DFT results

According to GGA-PBEsol, GaBP₂ (P4̄m2) (ε_biax = +2.4% in the (110) plane) has a volume of 15.9 A^3/atom.
According to PET-OMat-S (machine-learned potential), Ru4NiPdAl4 (Amm2) has a volume of 13.6 A^3/atom.
At the PET-MAD-S 1.6 (machine-learned potential) level, La2Y2PSbBi2 (P2/m) (+1.2% biaxial strain in the (100) plane) shows a volume of 31.9 A^3/atom.
Experiment gives ScNi2 (Fd-3m) a volume of 13.72 Å³/atom (diffraction). According to HSE, C15 ScNi₂ has a volume of 13.5 A^3/atom.
According to PET-MAD-S 1.6+D3(BJ) (machine-learned potential), BiSbTe₅ (Cm) (under uniaxial strain of -3% in the [010] direction) has a volume of 37.1 A^3/atom.
At the PET-OMat-S (machine-learned potential) level, MgGa₂SiN₄ (I4̄2m) (pressurized to 6 GPa) shows a volume of 10.9 A^3/atom.
According to DFT-LDA, W3MoS4O4 (Pm) has a volume of 14.1 A^3/atom.
At the HISS level, AuLiIn2O4 (P-6m2) (at 4 GPa) shows a volume of 13.4 A^3/atom.